First-principles data

Bi1 Br3 [P6322], under biaxial strain of -4.5% in the (0001) plane, other dimensions fixed | GLLB-SC | direction-averaged hole mass mh (harmonic mean): 1.843 m₀
famatinite (Cu3SbS4), biaxial ε∥ = -0.75%, (001) plane | GGA-PBEsol | theoretical energy band gap: 0.00 eV [experimental value: unstrained Cu3SbS4 (famatinite, I-42m): band gap 0.74 eV (298 K)]
Al1 N4 Nb3 [Pm-3m] | GGA-PBE | ν_VRH: 0.378
Lu6GaAlC2 [P4/mmm] | PET-OMat-S (machine-learned potential) | lowest optical phonon frequency at Γ (imaginary shown as negative): 58.39 cm-1
Heusler YAu2In [Fm-3m] | GGA-PBE | theoretical density: 11.56 g/cm³ | average nearest-neighbor distance: 3.032 Å | a-axis lattice constant: 7.003 Å | average nearest-neighbor distance at the 8-coordinate Y site: 3.032 Å [experimental value: a = 6.893 Å]
As3 Ga3 N4 Sb2 [P3m1], at p = 2 GPa | r²SCAN | near-Fermi-level density of states (DOS, window half-width ≈ 0.4 eV): 0.318 states/eV per atom
Cd1 P2 Sn1 [I-42d], in the ZnSnP2 lattice | GGA-PBEsol | average nearest-neighbor distance: 2.436 Å | average nearest-neighbor distance at the 4-coordinate Cd site: 2.439 Å
YBiCr2O6 [R3] | PET-OMat-S (machine-learned potential) (remark: without LO-TO splitting) | highest optical phonon frequency at Γ: 612 cm-1